AgInBi (Imm2, No. 44), ε_[010] = +1%, uniaxial; DFT (PBEsol); atomic volume: 24.0 Å³/atom
zincblende CdTe; DFT (PBE); atomic volume: 36.3 Å³/atom [experiment: volume = 34.01 Å³/atom (diffraction)]
GeNBr, sheet, on the lattice of SnNBr; HSE06@PBE; calculated band gap Eg: 1.44 eV
BaSiF6 (P2/m, No. 10); revPBE (remark: doubtful: it includes the strain energy of another functional's geometry); enthalpy of formation: -2.45 eV per atom [experiment: BaSiF6 (R-3m): formation enthalpy = -3.824 eV/atom]
ordered Sn0.25Si0.25Ge0.5 (P3m1, No. 156), P3m1 atomic arrangement with 33% mixed pairs; SevenNet-0 (machine-learned potential); energy measured from that of the P3m1 ordering with an unlike-pair fraction of 17%: 1.998 meV/atom
Ti2VC2Si (P63mc, No. 186); PET-MAD-S 1.6 (machine-learned potential) (remark: without LO-TO splitting); highest optical phonon frequency at Γ: 643 cm⁻¹
CsCl-type PdMn; RPBE; magnetization M: 0.00 μ_B/atom
Y3In2Al2GaN8 (Cm), -1.2% uniaxial strain along [100]; r2SCAN meta-GGA; electron effective mass: 0.56 m_0
VCoNiSi3 (R3m); PET-OMat-S (machine-learned potential) (remark: without LO-TO splitting); highest optical phonon frequency at Γ: 367 cm⁻¹
TaZrN2 (P3m1, No. 156); DFT (PBE); density of states N(E) averaged over approximately EF ± 0.2 eV: 0.715 states/eV per atom; avg. Fermi velocity vF: 2.898 10⁵ m/s
ordered Ge0.5Si0.5O2 (C2221, No. 20), biaxially strained by +2% in the (001) plane; PBEsol+D3(BJ); strain energy per atom: 0.982 meV/atom; direction-averaged in-plane stress σip (positive for tension): 1.032 GPa
L12 MnNi3 (Pm-3m); DFT-LDA; atomic volume: 10.3 Å³/atom [experiment: volume = 11.60 Å³/atom (diffraction)]
NbCrGe (P3m1, No. 156); SevenNet-l3i5 (machine-learned potential) (remark: doubtful: it relaxed to a cell whose proportions differ from the given one's by over 8%; without LO-TO splitting); highest optical phonon frequency at Γ: 296 cm⁻¹
SiO2 (Fddd, No. 70); MACE-MPA-0 (machine-learned potential); atomic volume: 14.0 Å³/atom [experiment: SiO2 (P3121): volume = 12.58 Å³/atom (diffraction)]
Zn2STe (P3m1); r2SCAN meta-GGA; enthalpy of formation: -0.69 eV per atom
Y3InN4 (Cmmm, No. 65); r2SCANh; calculated band gap Eg: 1.91 eV
Ta2W2S5Se3 (Cm, No. 8), biaxially strained by +3% in the (100) plane; PBE+D3(BJ); density of states N(E) averaged over approximately EF ± 0.4 eV: 0.393 states/eV per atom; strain energy per atom: 24.83 meV/atom; direction-averaged in-plane stress σip (positive for tension): 6.825 GPa
TaSi5C6 (P3m1, No. 156); DFT (PBEsol); atomic volume: 11.0 Å³/atom
B31 NiSi, strained +2.25% in shear between [010] and [100]; AM05; density of states N(E) averaged over approximately EF ± 0.2 eV: 0.257 states/eV per atom; strain energy per atom: 2.686 meV/atom; shear component of the stress tensor: 3.264 GPa
Sr2RuNbO6 (I4/m), +1.5% biaxial strain in the (001) plane; PBEsol+D3(BJ)-ATM; density of states N(E) averaged over approximately EF ± 0.2 eV: 0.334 states/eV per atom; spin polarization around the Fermi energy: -68.91 %; largest atomic spin magnetic moment: 0.560 μ_B; strain energy per atom: 6.199 meV/atom; direction-averaged in-plane stress σip (positive for tension): 5.256 GPa
Ge2PbC3 (P3m1, No. 156), ε_[0001] = -0.75%, uniaxial; TPSS; calculated band gap Eg: 0.00 eV
EuAgBi (P63/mmc, No. 194), biaxially strained by +3% in the (0001) plane; DFT (PBE) (remark: doubtful); density of states N(E) averaged over approximately EF ± 0.2 eV: 0.202 states/eV per atom; spin polarization around the Fermi energy: 36.31 %
Zn6SnPbO2 (Fm-3m, No. 225); DFT (PBE); density: 7.415 g cm⁻³; nearest-neighbor distance averaged over all atoms: 2.371 Å; unit cell dimension a: 8.759 Å; average distance from the Zn site to its 2 nearest neighbors: 2.190 Å
PbSn3O4 (Cm, No. 8), at 1 GPa; rev-vdW-DF2; maximum distance from Sn to its first-shell neighbors: 2.469 Å; volume change: -3.336 %